compound, symmetry, case, experiment, method, calculated electronic band gap [eV]
TiSn₂O₄, "P4₂/mbc, No. 135", biaxially strained by +1.5% in the (001) plane, "unstrained TiSn2O4 (P42/mbc): band gap = 1.5 eV (powder, surface photovoltage spectroscopy)", optPBE-vdW, 1.1